Simulation summary

tetragonal In2Au4YLa5 in I4mm, no. 107 by PBEsol → G_VRH 18.70 GPa, Young's modulus (Voigt–Reuss–Hill average) 51.42 GPa, elastic constant C11 103.5 GPa, elastic constant C12 41.99 GPa, elastic constant C13 60.64 GPa, elastic constant C33 81.50 GPa
AuIn2 in Fm-3m by r2SCAN → volume per atom 23.7 A^3/atom; vs measured: volume = 22.91 Å³/atom (diffraction)
tetragonal ordered MgSe0.25Te0.75 in I-42m, no. 121, +1.6% biaxial strain in the (001) plane by HSE06 → calculated bandgap 2.99 eV
orthorhombic InMg3Ni2Rh2 in Fmmm, no. 69, -3% biaxial strain in the (100) plane by r2SCAN → maximum distance from Rh to its first-shell neighbors 2.661 angstrom, (100) out-of-plane strain 3.564 %
rhombohedral RhIr3P4S4 in R3, no. 146 by HSE06 → calculated bandgap 2.66 eV
cubic Sn2Rh in Fm-3m, no. 225 by HISS (remark: without LO-TO splitting) → top zone-centre optical mode 171 1/cm
SbPTeSe2 in Cm, on the lattice of SbAsTeSe2 by rVV10 (remark: without LO-TO splitting) → top zone-centre optical mode 311 1/cm
orthorhombic In5As3S3 in Pmm2, no. 25 by SOGGA → volume per atom 27.8 A^3/atom
orthorhombic Al5Ir in Pmmm, no. 47, +0.8% biaxial strain in the (010) plane by HSE06 → electronic density of states near the Fermi level (within about 0.2 eV) 0.309 states/eV per atom, total energy per atom referenced to zero strain 0.876 meV per atom, mean in-plane stress σ∥ (positive = tensile) 1.479 GPa
orthorhombic BiIn4Cu2SbTe4 in C222, no. 21 by LDA → calculated bandgap 0.00 eV
trigonal Zn2AgAu2La in P-3m1, no. 164 by PBEsol → ΔHf -0.47 eV per atom
monoclinic ordered Sc0.25Ga0.25Al0.5N in P2/m, no. 10 by r2SCAN → calculated direct gap Eg,dir 2.282 eV